First-principles data

When NaAg3ZrTe4 [P-43m] is calculated with HSE06, the calculated lowest direct band-gap energy E_dir is 2.760 eV, the directional harmonic mean hole mass ⟨1/mh*⟩⁻¹ is 0.515 m_0, the arithmetic mean of the Voigt and Reuss shear moduli is 7.63 GPa, the modulus of elasticity (Hill average) is 20.87 GPa, the C11 is 41.63 GPa and the C12 is 18.84 GPa. When Al₆WO₁₂ [R3̄] is calculated with r²SCAN+D3(BJ)-ATM, the calculated lowest direct band-gap energy E_dir is 3.675 eV. We ran DD-r²SCANH on K4InI3Br2 [C2/m] (+3% uniaxial strain along [010], other dimensions held) and found that its calculated lowest direct band-gap energy E_dir is 4.752 eV. We ran revM11 on Ag₂HgBr₂I₂ [P1] ((010) in-plane biaxial strain of -0.75%) and found that its calculated lowest direct band-gap energy E_dir is 6.688 eV. When BeAg₂TiS₄ [I4̄2m] (-1% strain applied along the [100] axis) is calculated with LDA, the calculated lowest direct band-gap energy E_dir is 1.133 eV. When BeLi2Br4 [I-42m] is calculated with PBEsol, the calculated lowest direct band-gap energy E_dir is 5.045 eV. We ran HSE06 on MgZn2S3 [P63mc] and found that its calculated lowest direct band-gap energy E_dir is 3.595 eV. When Ge₂SeTe [R3m] ((0001) in-plane biaxial strain of +1%) is calculated with LDA, the calculated lowest direct band-gap energy E_dir is 0.923 eV. When indium orthotantalate [Cmmm] (uniaxially strained by +2% along [100], zero transverse strain) is calculated with HSE06, the calculated lowest direct band-gap energy E_dir is 3.944 eV. We ran HSE06@PBE on B₃N₂P [I4̄m2] (uniaxially strained by +4.5% along [100], zero transverse strain) and found that its calculated lowest direct band-gap energy E_dir is 2.257 eV. Measurements on In0.5Ga0.5N (alloy, wurtzite, P63mc) find a band gap of 1.75 eV (film, 295 K, optical absorption). When InGaN₂ [P4̄m2] (under an applied pressure of 10 GPa) is calculated with HSE06, the calculated lowest direct band-gap energy E_dir is 1.649 eV. We ran HSEsol on Na₂CaGeCl₆ [R3] and found that its calculated lowest direct band-gap energy E_dir is 4.997 eV.